Simulation summary

Compound & Space group & Theory & Volume [Å3/atom] & measured \\
\hline
tetragonal zirconium oxysulfide & P4/nmm, tetragonal & r²SCAN & 13.8 & ZrOS (P213): volume 15.40 Å³/atom (diffraction) \\